First-principles data

When Al2Mn3Nb [P4/mmm] is calculated with r2SCAN, the atomic volume is 14.9 Å³ per atom.

When Cd2MgSn [P4/mmm] is calculated with WC, the atomic volume is 22.1 Å³ per atom.

When GaN (gallium(III) nitride) (under biaxial strain of +2% in the (10-10) plane) is calculated with PET-OMat-S (machine-learned potential), the atomic volume is 12.1 Å³ per atom. In the lab, unstrained GaN (P63mc) shows a volume of 11.52 Å³/atom (diffraction).

When MgPb2ZnTe4 [R3m] is calculated with r2SCAN+rVV10+SOC, the atomic volume is 37.1 Å³ per atom.

We ran LDA on CuAlSTe [I212121] and found that its atomic volume is 21.7 Å³ per atom.

We ran LDA on PbSn2Te3 [P6_322] and found that its atomic volume is 31.6 Å³ per atom.

We ran LDA on MoSeTe [Cm] and found that its atomic volume is 22.5 Å³ per atom.

We ran TM on AgCuZr2 [P4mm] (remark: doubtful: the cell isn't fully relaxed) and found that its atomic volume is 18.4 Å³ per atom.

When AgGaSe2 (silver gallium diselenide) [P-4m2] (+2.4% axial strain in the [110] direction) is calculated with r2SCAN, the atomic volume is 24.9 Å³ per atom. Experimentally, unstrained AgGaSe2 (I-42d) has a volume of 24.26 Å³/atom (diffraction).

We ran HSE06 on CuSbSe [Pnma] and found that its atomic volume is 25.2 Å³ per atom.

We ran PET-OMAD-S (machine-learned potential) on Al3AsIn2P4 [R3m] and found that its atomic volume is 22.8 Å³ per atom.

When AsN2Nb4P [P-6m2] is calculated with HSE06, the atomic volume is 13.6 Å³ per atom.